{"formula": "orthorhombic Sn₂GaIn₂Mg", "sg": "Ibam", "xc": "GGA-PBEsol", "remark": "without LO-TO splitting", "highest-frequency Γ mode without LO–TO splitting [cm^-1]": 236}
{"formula": "trigonal Ti₄Cu₅Pt", "sg": "P3m1", "xc": "MACE-MPA-0 (machine-learned potential)", "remark": "without LO-TO splitting", "highest-frequency Γ mode without LO–TO splitting [cm^-1]": 229}
{"formula": "cubic Al₃Np", "sg": "Pm-3m", "case": "+3% strain applied along the [110] axis", "xc": "GGA-PBEsol", "remark": "not the ground state; without LO-TO splitting", "highest-frequency Γ mode without LO–TO splitting [cm^-1]": 277}
{"formula": "tetragonal AgNaC₂", "sg": "P4₂/mmc", "xc": "DFT-LDA", "remark": "without LO-TO splitting", "highest-frequency Γ mode without LO–TO splitting [cm^-1]": 2052, "experiment": "AgNaC2 (P4/mmm): highest zone-centre phonon 1965 cm⁻¹ (powder, Raman)"}
{"formula": "hexagonal Ag₃Ir₂Sc₃", "sg": "P-62m", "xc": "SevenNet-l3i5 (machine-learned potential)", "remark": "without LO-TO splitting", "highest-frequency Γ mode without LO–TO splitting [cm^-1]": 282}
{"formula": "orthorhombic CuS₂F", "sg": "C222₁", "xc": "SevenNet-0 (machine-learned potential)", "remark": "without LO-TO splitting", "highest-frequency Γ mode without LO–TO splitting [cm^-1]": 496}
{"formula": "orthorhombic NiPt₄RuGe₄", "sg": "Amm2", "xc": "PET-OMat-S (machine-learned potential)", "remark": "without LO-TO splitting", "highest-frequency Γ mode without LO–TO splitting [cm^-1]": 246}
{"formula": "tetragonal Ni₅MoSi₆", "sg": "P4mm", "xc": "PET-OMat-S (machine-learned potential)", "remark": "without LO-TO splitting", "highest-frequency Γ mode without LO–TO splitting [cm^-1]": 413}
{"formula": "CuSi2", "sg": "Fm-3m", "xc": "PET-OMat-S (machine-learned potential)", "remark": "without LO-TO splitting", "highest-frequency Γ mode without LO–TO splitting [cm^-1]": 231}
{"formula": "rhombohedral AuLi₃F₆", "sg": "R3", "xc": "SevenNet-0 (machine-learned potential)", "remark": "without LO-TO splitting", "highest-frequency Γ mode without LO–TO splitting [cm^-1]": 410}
{"formula": "orthorhombic ordered Ta₀.₅Nb₀.₅Co₃", "sg": "Pmm2", "xc": "GGA-PBEsol", "remark": "without LO-TO splitting", "highest-frequency Γ mode without LO–TO splitting [cm^-1]": 280}
{"formula": "orthorhombic Ni₇PdPtMn₃", "sg": "Fmmm", "xc": "PET-OMat-S (machine-learned potential)", "remark": "without LO-TO splitting", "highest-frequency Γ mode without LO–TO splitting [cm^-1]": 282}
{"formula": "Cd8Al", "sg": "I4/mmm", "xc": "GGA-PBEsol", "remark": "without LO-TO splitting", "highest-frequency Γ mode without LO–TO splitting [cm^-1]": 160}
{"formula": "orthorhombic Sn₈IrNi", "sg": "C222", "xc": "SevenNet-0 (machine-learned potential)", "remark": "without LO-TO splitting", "highest-frequency Γ mode without LO–TO splitting [cm^-1]": 145}
{"formula": "MgCdZn4Te6", "sg": "P3m1", "xc": "SevenNet-l3i5 (machine-learned potential)", "remark": "without LO-TO splitting", "highest-frequency Γ mode without LO–TO splitting [cm^-1]": 253}
{"formula": "trigonal Hg₂Zn₄S₅Se", "sg": "P3m1", "xc": "PET-OMat-S (machine-learned potential)", "remark": "without LO-TO splitting", "highest-frequency Γ mode without LO–TO splitting [cm^-1]": 322}